Calculated properties

When CrB-type yttrium monosilicide (-1.5% uniaxial strain along [010]) is calculated with DFT-r2SCAN, the mean density of states in a window of roughly ±0.2 eV centred on EF is 0.473 states/eV per atom, the average vF is 4.789 10⁵ m/s, the E_strain is 3.130 meV atom⁻¹ and the longitudinal stress in uniaxial tension (+) or compression (−) is -3.127 GPa.

When RuAl5 [Pmmm] is calculated with DFT (LDA), the mean density of states in a window of roughly ±0.2 eV centred on EF is 0.403 states/eV per atom.

We ran SG4 on ordered Hf0.5Ti0.5Si2 [C2/m] and found that its mean density of states in a window of roughly ±0.2 eV centred on EF is 0.511 states/eV per atom.

We ran rSCAN on TiPdGe [P-62m] (+3.6% biaxial strain in the (0001) plane, other dimensions held) and found that its mean density of states in a window of roughly ±0.2 eV centred on EF is 0.418 states/eV per atom.

We ran DFT (LDA) on Ca2YS3 [P-3m1] (+3% uniaxial strain along [0001], other dimensions held) and found that its mean density of states in a window of roughly ±0.2 eV centred on EF is 0.208 states/eV per atom, its E_strain is 7.543 meV atom⁻¹ and its longitudinal stress in uniaxial tension (+) or compression (−) is 3.771 GPa.

When Au4Pd3 [I4/mmm] (on the lattice of Au4Cu3) is calculated with DFT-PBEsol, the mean density of states in a window of roughly ±0.2 eV centred on EF is 0.658 states/eV per atom.

When PdAuSn [I4mm] is calculated with AM05, the mean density of states in a window of roughly ±0.2 eV centred on EF is 0.342 states/eV per atom.

When AuLi3 [Pm-3m] is calculated with DFT-r2SCAN, the mean density of states in a window of roughly ±0.2 eV centred on EF is 0.308 states/eV per atom.

We ran LAK on YLaInSn [F-43m] and found that its mean density of states in a window of roughly ±0.2 eV centred on EF is 0.789 states/eV per atom and its average vF is 4.273 10⁵ m/s.

We ran DFT-PBEsol on CaScCu2Si2 [P-3m1] (on the lattice of CaScCu2Ga2) and found that its mean density of states in a window of roughly ±0.2 eV centred on EF is 0.343 states/eV per atom, its free-carrier plasma energy averaged over all directions is 3.281 eV, its intraband plasma frequency ωp (E ∥ ab) is 3.771 eV, its c-axis Drude plasma frequency is 1.962 eV, its direction-averaged ρλ is 24.09 10⁻¹⁶ Ω m² and its bulk resistivity × MFP, basal plane is 18.86 10⁻¹⁶ Ω m².

Experiment gives NbN (Fm-3m) a plasma energy of 10.6 eV (film, ellipsometry) and a plasma energy of 9.15 eV (film, Drude-Lorentz fit to a published dielectric function). When WC-type niobium nitride is calculated with DFT-PBEsol, the mean density of states in a window of roughly ±0.2 eV centred on EF is 0.124 states/eV per atom, the free-carrier plasma energy averaged over all directions is 1.694 eV, the c-axis Drude plasma frequency is 1.411 eV, the direction-averaged ρλ is 55.39 10⁻¹⁶ Ω m², the bulk resistivity × MFP, basal plane is 49.11 10⁻¹⁶ Ω m² and the c-axis resistivity scaling figure of merit (ρ0λ) is 74.44 10⁻¹⁶ Ω m².

When HfVCSi [Pmn21] (on the lattice of HfTiCSi) is calculated with optB88-vdW, the mean density of states in a window of roughly ±0.2 eV centred on EF is 0.655 states/eV per atom.